PBE gives orthorhombic ZrMo3Fe3Si6 [Cmm2] (at 15 GPa) (remark: not the ground state) a unit-cell parameter a of 4.984 angstrom, a lattice parameter b of 8.793 angstrom, a c lattice constant of 7.956 angstrom, a crystallographic density Dx of 6.812 g/cc, a mean nearest-neighbor separation of 2.452 angstrom and a shortest bond length from Fe to its first coordination sphere of 2.404 angstrom.
PBE+U gives Mn2BiVO6 [Cmcm] a unit-cell parameter a of 8.296 angstrom, a lattice parameter b of 12.88 angstrom and a c lattice constant of 5.625 angstrom.
PBEsol gives tetragonal Cs2AuInI6 [P4/mmm] a unit-cell parameter a of 5.824 angstrom, a c lattice constant of 11.75 angstrom, a crystallographic density Dx of 5.578 g/cc and a mean nearest-neighbor separation of 3.140 angstrom.
PBEsol gives Hg3ZnSe2TeS [Pm] (-2% biaxial strain in the (001) plane) a unit-cell parameter a of 7.252 angstrom, a lattice parameter b of 4.190 angstrom, a c lattice constant of 7.540 angstrom, a crystallographic density Dx of 7.543 g/cc, a mean nearest-neighbor separation of 2.527 angstrom and a shortest bond length from Te to its first coordination sphere of 2.726 angstrom.
PBEsol predicts that Ti3Co3Ge2Si [P-6] (+2% biaxial strain in the (0001) plane) has a unit-cell parameter a of 6.154 angstrom, a c lattice constant of 3.647 angstrom, a crystallographic density Dx of 6.855 g/cc, a mean nearest-neighbor separation of 2.415 angstrom, a shortest bond length from Si to its first coordination sphere of 2.322 angstrom and a first-shell Si bond distance (max.) of 2.558 angstrom.
Experimentally, unstrained Hf5Ga3 (P63/mcm) has a = 7.96, c = 5.678 Å (powder X-ray diffraction). r²SCAN predicts that hexagonal Hf5Ga3 [P63/mcm] ((0001) biaxial strain, ε = -1.2%) has a unit-cell parameter a of 7.848 angstrom, a c lattice constant of 5.716 angstrom, a crystallographic density Dx of 12.00 g/cc, a mean nearest-neighbor separation of 2.726 angstrom, a shortest bond length from Ga to its first coordination sphere of 2.700 angstrom and a first-shell Ga bond distance (max.) of 3.309 angstrom.
PBEsol gives a 2D sheet of Zr2Sn2SSe7 a unit-cell parameter a of 7.390 angstrom, a lattice parameter b of 13.27 angstrom, a mean nearest-neighbor separation of 2.632 angstrom and a thickness between the outermost atoms of 3.252 angstrom.
PBEsol gives orthorhombic AgAu2 [Immm] ((001) biaxial strain, ε = -4.5%) a unit-cell parameter a of 2.725 angstrom, a lattice parameter b of 3.913 angstrom, a c lattice constant of 9.294 angstrom, a crystallographic density Dx of 16.82 g/cc, a mean nearest-neighbor separation of 2.725 angstrom and a shortest bond length from Au to its first coordination sphere of 2.725 angstrom.